Simulation summary

Crystal  Space group  Case  Theory  Result  measured
Li3MgAl2  I4_1/amd  -  r2SCAN+rVV10  shear modulus of elasticity 34 GPa; tensile modulus 79 GPa  -
Ni5Al6  Immm  (100) face, ISPIN = 1  r²SCAN  work function 4.81 eV  -
Ag2InAlSe4  I-4  -  DD-RSH-CAM with spin-orbit coupling  computed smallest vertical gap relative to the band gap E_g, both from DD-RSH-CAM 0.00 eV  -
La3TiBi5  P6_3/mcm  -  r2SCAN+rVV10  mean atomic volume 29.5 A^3/atom  volume 29.26 Å³/atom (293 K, diffraction)
Zn7BeTe8O32  C2  (010) face  r²SCAN  surface energy σ 0.68 J/m2  -
barium metasilicate (BaSiO3)  P2_1/c  -  r²SCAN  shear modulus of elasticity 35 GPa; tensile modulus 90 GPa  -
Na2MnSnO4  P2/m  -  r2SCAN+U  net magnetic moment μ 0.00 Bohr magnetons per atom  -
Mn3Al2B2  Cmmm  (151) face  r²SCAN  surface energy σ 2.06 J/m2  -
Hf3Ge  P4_2/n  (211) face  r2SCAN+rVV10  work function 4.24 eV  -
SrBi4Te7  P-3m1  -  optB86b-vdW  mean atomic volume 35.1 A^3/atom  -
barium hexaselenohypodiphosphate (Ba2P2Se6)  P2_1/c  -  r²SCAN  crystal density 4.54 g/cm3; E_compound − E_competing phases -71 meV/atom; E_coh per atom 3.81 eV atom⁻¹  -
Nb2PdSe6  C2/m  -  r2SCAN+rVV10  net magnetic moment μ 0.00 Bohr magnetons per atom  -
Y2Ge  Pnma  -  r²SCAN  shear modulus of elasticity 39 GPa; tensile modulus 99 GPa  -
HgZn3Se4  P-43m  -  LDA  crystal density 6.43 g/cm3; E_compound − E_competing phases 14 meV/atom  -
Cu3V4O12  Im-3  -  r²SCAN  crystal density 5.28 g/cm3; E_compound − E_competing phases 52 meV/atom; E_coh per atom 5.36 eV atom⁻¹; DOS at the Fermi level 0.22 per eV per atom  -
Ca16V15MoO48  P-1  -  r2SCAN+U  bulk modulus B_0 185 GPa  -
ZnHfN2  P3m1  -  G0W0 from r2SCAN (with r2SCAN's spin-orbit coupling added)  smallest direct bandgap in single-shot GW (G₀W₀) with spin–orbit effects 3.67 eV; lowest direct bandgap relative to the fundamental bandgap (one-shot GW with spin-orbit interaction) 0.35 eV  -
TiNiSi-type LaPtSn  -  -  r2SCAN+rVV10  formation energy -1.15 eV atom⁻¹  -
Pb3CrO6  Cmc21  -  HSE06  computed E_g^dir 2.40 eV  -
ScTi2Co3  P4/mmm  -  r²SCAN  net magnetic moment μ 0.34 Bohr magnetons per atom  -
Th2Se5  Pbcn  Br substituting for Se  derived from HSE06, and from a hydrogen-like model (on r2SCAN's band mass), and from the study of a defect (r2SCAN, against HSE06's band edges)  ionised-donor formation energy ΔE_f at the CB minimum 1.57 eV  -
Gd12Nb3SbO28  C2/m  -  r²SCAN  crystal density 7.55 g/cm3; E_compound − E_competing phases 3 meV/atom; E_coh per atom 6.84 eV atom⁻¹  -
GeAsSe  Pnna  interstitial Cl  the study of a defect in DD-RSH-CAM (with r2SCAN+rVV10's lattice and size correction)  DD-RSH-CAM donor transition level below the conduction band minimum 0.97 eV; defect acceptor ionization energy E_A − E_V from DD-RSH-CAM 1.59 eV; min(E_T − E_V, E_C − E_T) for the deepest defect level in DD-RSH-CAM 0.97 eV  -
RhV2S4  C2/m  -  r2SCAN+rVV10  net magnetic moment μ 0.00 Bohr magnetons per atom  -
potassium plumbite (K2PbO2)  P-1  -  r2SCAN+rVV10  shear modulus of elasticity 14 GPa; tensile modulus 36 GPa  -
Cd7ZnTe8  F-43m  interstitial H  the study of a defect (r2SCAN+rVV10, against HSE06's band edges)  formation energy of the defect with the Fermi level at mid-gap, under growth conditions that favour it 1.86 eV  -
Cu7Ge  P-6m2  -  r²SCAN  mean atomic volume 11.9 A^3/atom  -
Ta4W2Mo3  I4/mmm  (110) face  r²SCAN  adsorption energy of the undissociated H2O molecule with the r²SCAN meta-GGA -0.72 eV  -
Sc2GeN  P6_3/mmc  interstitial Zn  r²SCAN  interstitial zinc binding energy -0.97 eV; voltage for inserting one zinc atom -0.48 V; effective volume of one added zinc atom 16.1 Å3; Δμ_tot of the cell upon incorporation of a single Zn atom 0.00 Bohr magnetons  -
Ru3Ge7  Im-3m  (321) face  r²SCAN  surface energy σ 1.32 J/m2  -
AgGaTe2  I-42d  (110) surface  the study of adsorption in HSE06 (starting from r2SCAN's structures)  HSE06 adsorption energy of CO -0.12 eV  -
LiZn2AlSe4  I-42m  -  r2SCAN+rVV10  formation energy -1.03 eV atom⁻¹  -